crystal	space group	system	measured	method	remark	result
SrFeTeO6	C2	-	-	r2SCAN	-	ΔH_f -1.8 eV atom⁻¹
SbSiSe	P-1	-	-	r2SCAN+rVV10	-	bulk modulus 20 GPa
GeSb3Te6	P2_1/m	-	-	r2SCAN+rVV10	-	theoretical density 6.07 g/cm³; formation energy with respect to competing phases 67 meV/atom; cohesive energy (E_coh) 2.78 eV atom⁻¹; Fermi-level density of states 0.35 per eV per atom
Gd3ScO6	Cmc21	-	-	r2SCAN	-	calculated E_g 4.0 eV
2H beta-gallium monoselenide	-	-	GaSe (P-6m2): bulk modulus 35.5 GPa (synchrotron X-ray diffraction in a diamond anvil cell)	r2SCAN+rVV10	-	bulk modulus 32 GPa
CdTe (cadmium(II) telluride)	P6_3mc	(21-30) facet	-	r2SCAN	-	γ_surf 0.3 J m⁻²
BaSi2-type barium digermanide	-	-	-	AMSET without the carriers' screening of phonons (r2SCAN's bands fitted to HSE06's, with spin-orbit coupling)	-	Fröhlich scattering fraction for electrons in the impurity-free crystal at 600 K 93 %; AMSET n-type PF_best/PF_worst at 600 K and the optimal doping for the best axis 2.9; (S²σ)_max along the best-performing axis (n-type, T = 600 K, AMSET) 27.4 μW/(cm K²); electron conductivity σ_n at 600 K (10¹⁹ electrons/cm³, AMSET) 21 S/cm; AMSET-calculated mobility at 600 K for an electron concentration of 10¹⁹ cm⁻³ 13 cm²/Vs
YSbO4	P-1	-	-	HSE06	-	κ_L along a at 300 K (HSE06, BTE) 6.04 W/(m K); lattice thermal conductivity along the b axis at 300 K from the Boltzmann transport equation with HSE06 5.87 W/(m K); lattice thermal conductivity along the c axis at 300 K (BTE, HSE06) 4.37 W/(m K); MFP below which phonons contribute 50% of κ_lat at 300 K (HSE06, BTE) 34.5 nm; mean lattice contribution to the thermal conductivity at 300 K with all elements monoisotopic (Boltzmann equation, HSE06) 5.49 W/(m K); relative weight of the four-phonon channel in the scattering of phonons that carry heat, from HSE06-based Boltzmann transport at 300 K 7.0 %
Fe23O25	P-1	-	-	r2SCAN+U	-	atomic volume 10 Å3/atom
Ni3As2	Ibam	-	-	isotropic Eliashberg theory in r2SCAN	-	superconducting critical temperature T_c from the isotropic Eliashberg equations 0.2 K
Li4SrAl	Cmcm	-	-	r2SCAN	-	theoretical density 1.57 g/cm³; formation energy with respect to competing phases 65 meV/atom; cohesive energy (E_coh) 1.97 eV atom⁻¹; Fermi-level density of states 0.49 per eV per atom
HfZr3N4	R-3m	-	-	Eliashberg theory (on r2SCAN's linear response, with PBEsol's spin-orbit correction)	-	linear specific heat coefficient γ_el (r2SCAN, incl. any SOC correction) 10.87 mJ/(mol K²); T_c (anisotropic Eliashberg, r2SCAN, any SOC correction included) 13.4 K; EPC constant λ 0.85; superconducting critical temperature T_c from the isotropic Eliashberg equations 12.8 K; r2SCAN pairing gap variation over the Fermi surface, with spin-orbit correction if any 45 %; clean-limit London penetration depth (r2SCAN, with any spin-orbit correction) 34 nm
ZnHfN2	P3m1	-	-	a photodiode's simulation (drift-diffusion, with HSE06's gap and AMSET on r2SCAN's bands)	for evenly absorbed light, since the calculation absorbs none	photodetector bandwidth 12.81 GHz; photocurrent density at saturation 13684.4 A/cm²
La2Zn2O5	Pnma	-	-	r2SCAN+rVV10	-	theoretical density 6.58 g/cm³; formation energy with respect to competing phases 46 meV/atom; cohesive energy (E_coh) 5.67 eV atom⁻¹
tetragonal CaTiO3	I4/mcm	(100) surface	-	r2SCAN	-	γ_surf 1.2 J m⁻²
K3ScSi2O7	P6_3/mmc	-	-	PBE0, of the electrons alone, at long wavelengths	-	optical anisotropy Δn 0.017; refractive index (RI) 1.628
LaPd2Al3 (20-21)	P6/mmm	-	-	r2SCAN	-	WF 3.7 eV
MnAl2O4 spinel	Fd-3m	-	bulk modulus 200 GPa (single crystal, Brillouin scattering)	r2SCAN+rVV10	-	bulk modulus 203 GPa
SnP (tin monophosphide)	I4mm	-	-	r2SCAN+rVV10	-	bulk modulus 69 GPa
Ga5As3Te3	Cm	temperature: 750	-	r2SCAN	-	phonon thermal conductivity κ_ph in the direction where it is highest, from the Boltzmann equation with r2SCAN at 750 K 3.21 W/(m K); average lattice thermal conductivity κ_L at 750 K without isotope scattering (Boltzmann transport equation, r2SCAN) 3.07 W/(m K); four-phonon scattering rate of heat-carrying phonons normalized to their total rate at 750 K (Boltzmann equation, r2SCAN functional) 13.3 %; phonon mean free path at 50% cumulative lattice thermal conductivity at 750 K (BTE, r2SCAN) 47.5 nm; κ_L along a at 750 K (BTE, r2SCAN) 3.21 W/(m K); phonon thermal conductivity along b at 750 K from r²SCAN Boltzmann transport calculations 2.75 W/(m K)
Zr2RhAl3	R-3m	-	-	r2SCAN	-	theoretical density 5.94 g/cm³; formation energy with respect to competing phases 7 meV/atom; cohesive energy (E_coh) 5.39 eV atom⁻¹; Fermi-level density of states 0.67 per eV per atom
rocksalt lanthanum mononitride (100)	-	-	-	r2SCAN	-	γ_surf 0.6 J m⁻²
Cr3Si-type V3Ge	-	gap: HSE06, wavelength: 193, period: 100, width: 30, height: 150	-	Meep, on r2SCAN	-	polarization extinction ratio (PER) of the wire grid at 193 nm 22.3 dB; transmission of the wire grid at 193 nm 30 %
Nd2Ti2O5S2	I4/mmm	-	-	r2SCAN+rVV10	-	bulk modulus 142 GPa
Rb2PbO3	Pnma	-	-	HSE06	-	calculated E_g^dir 2.74 eV
MgInGaS4	I-4	-	-	r2SCAN+rVV10	-	net magnetization 0.0 μB/atom
LiRuF6	R-3	-	-	r2SCAN+DMFT at 600 K with no U on the anions, paramagnetic, at long wavelengths	-	n(ω→0) from DMFT 1.81
LaNi4Pt	Cmmm	-	-	r2SCAN	-	maximum atomic magnetic moment μ_max 0.56 Bohr magnetons; magnetization 0.23 T; unsigned degree of spin polarisation at E_F 54 %; energy of the lowest non-ferromagnetic order relative to the ferromagnetic state 25 meV per magnetic atom
ZrSe5	Cmcm	-	-	r2SCAN+D4	-	theoretical density 5.05 g/cm³; formation energy with respect to competing phases 35 meV/atom; Fermi-level density of states 0.00 per eV per atom
LaB2C2	P4/mbm	-	-	r2SCAN	-	ΔH_f -0.5 eV atom⁻¹
Ca2BiF (001)	P2_1/c	-	-	r2SCAN	-	IP 3.5 eV
Ti6IrAu	Pm-3	-	-	r2SCAN	-	ΔH_f -0.5 eV atom⁻¹